## Cd2SeTe [P3m1, no. 156]
PBEsol results
cell volume per atom: 30.9 A^3/atom

## PbTiO2S [P4mm], at 10 GPa
PBE results
remark: doubtful
total (electronic + ionic) dielectric constant: 74.6

## elemental chlorine [Fmmm, no. 69], at 2 GPa
PBE+D3(BJ) results
DOS within ~0.4 eV of E_F: 0.446 states/eV per atom
frequency of the highest optical mode at Γ in the computed cell: 340.2 cm-1

## Sn3Ge3N8 [Pm, no. 6], -2% biaxial strain in the (001) plane
LDA results
electron effective mass m*: 0.20 m0

## TlInClBr [P4mm, no. 99]
PBEsol results
remark: doubtful
electron effective mass m*: 0.26 m0

## 1T-chromium diselenide, +2% uniaxial strain along [11-20]
rVV10 results
DOS within ~0.2 eV of E_F: 0.606 states/eV per atom
mean Fermi speed: 3.674 10⁵ m/s
spin polarisation near the Fermi level: 65.96 %
maximum spin magnetic moment on a single atom: 2.433 μ_B
energy difference ΔE with respect to the unstrained lattice: 2.073 meV/atom
uniaxial stress σ (positive in tension): 1.583 GPa

## dicopper selenide [Pn-3m, no. 224], at 1.5 GPa
PBE results
cell volume per atom: 23.5 A^3/atom
observed: Cu2Se (F-43m) at ambient pressure: volume 16.60 Å³/atom (diffraction)

## InGa4Sb5 [R3m, no. 160]
r2SCAN results
remark: doubtful: the gap is so narrow that the bands may be crossed or inverted
computed smallest valence-to-conduction band gap at the same k-point: 0.035 eV

## C11b niobium disilicide
PBEsol results
heat of formation: -0.56 eV/atom
observed: NbSi2 (hexagonal, P6222): formation enthalpy -138.1 kJ/mol (298 K)

## Ga3AlO6 [Cm], -1.6% biaxial strain in the (001) plane
HSE06@PBE results
computed smallest valence-to-conduction band gap at the same k-point: 4.889 eV
observed: Al0.5Ga1.5O3 (alloy, monoclinic beta, C2/m): band gap 5.15 eV (film, XPS energy loss onset)

## GeSi13 [R3m, no. 160]
GFN1-xTB (tight binding) results
electron effective mass m*: 0.35 m0

## In2Ga3AlP6 [Cm, no. 8], at 3 GPa
r²SCAN+D3(BJ) results
remark: doubtful: the average over energy may be far from the value at the Fermi level itself, and can even change the other way
DOS within ~0.4 eV of E_F: 0.238 states/eV per atom

## zinc germanium diarsenide [P-4m2, no. 115]
PBE results
cell volume per atom: 23.5 A^3/atom
observed: ZnGeAs2 (I-42d): volume 22.40 Å³/atom (diffraction)

## CuFeS2O8 [C2/m]
PBEsol results
D_calc: 3.747 g/cm^3
mean nearest-neighbour (NN) spacing: 1.561 Å
a: 7.942 Å
length of lattice vector b: 5.219 Å
c lattice constant: 6.674 Å
β (conventional cell): 93.77 °

## OICl [R-3, no. 148]
PBEsol results
electron effective mass m*: 0.68 m0

## PtCu5Al2 [R-3m, no. 166]
PET-OMAD-S (machine-learned potential) results
cell volume per atom: 12.5 A^3/atom

## TiVCN [R3m, no. 160]
PET-OMAD-S (machine-learned potential) results
cell volume per atom: 9.1 A^3/atom

## Lu2GaAlO6 [P-6m2, no. 187]
MACE-MPA-0+D3(BJ) (machine-learned potential) results
bulk modulus B_0: 172 GPa

## ZrNbMo2 [P2/m, no. 10]
r2SCAN results
cell volume per atom: 17.5 A^3/atom

## Li2Pd4BiAsO8 [P4mm]
PBE results
computed smallest valence-to-conduction band gap at the same k-point: 0.834 eV

## PdCrO2 delafossite
MACE-MPA-0 (machine-learned potential) results
remark: not the ground state
cell volume per atom: 12.0 A^3/atom

## MoReTe4 [P-6m2, no. 187], at 1.5 GPa
PBE results
maximum spin magnetic moment on a single atom: 0.542 μ_B

## alpha-NaS [P-62m], at 1 GPa
PET-OMAD-S (machine-learned potential) results
cell volume per atom: 21.4 A^3/atom
observed: NaS (R-3m) at ambient pressure: volume 26.23 Å³/atom (diffraction)

## Cu2GaAlO4 [P-3m1]
LDA results
electron effective mass m*: 0.55 m0

## InNbC2 [P63mc, no. 186], +2.4% biaxial strain in the (11-20) plane, other dimensions held
PET-OMat-S (machine-learned potential) results
energy difference ΔE with respect to the unstrained lattice: 15.87 meV/atom
mean in-plane stress σ_∥ (positive = tensile): 6.411 GPa

## Li2ZrWO6 [R3, no. 146], -1.5% biaxial strain in the (0001) plane
PBE results
hole effective mass (harmonic mean over directions): 2.093 m0
energy difference ΔE with respect to the unstrained lattice: 3.666 meV/atom
mean in-plane stress σ_∥ (positive = tensile): -3.268 GPa

## Bi2Al4O9 [Pbam, no. 55]
LAK results
hole effective mass (harmonic mean over directions): 1.824 m0

## LiSbSe2 [Cm], +3% biaxial strain in the (001) plane, other dimensions held
B3LYP results
remark: doubtful: the step to a band edge, which was taken from another method's bands, may not hold here
computed band gap: 0.88 eV

## KAg4In6 [P-6m2, no. 187]
LAK results
DOS within ~0.4 eV of E_F: 0.309 states/eV per atom

## CuO [P42/mmc], +0.5% biaxial strain in the (001) plane
PET-OMat-S (machine-learned potential) results
remark: without LO-TO splitting
ω_max(Γ): 520 cm-1
observed: unstrained CuO (monoclinic (tenorite), C2/c): highest zone-centre phonon 625 cm⁻¹ (powder, 300 K, Raman spectroscopy)

## double perovskite caesium silver antimony chloride
SevenNet-0 (machine-learned potential) results
cell volume per atom: 32.0 A^3/atom
observed: volume 30.32 Å³/atom (213 K, diffraction)

## CsNaCd8Bi6 [Pmmm, no. 47], -0.75% biaxial strain in the (001) plane
PBE results
cell volume per atom: 33.4 A^3/atom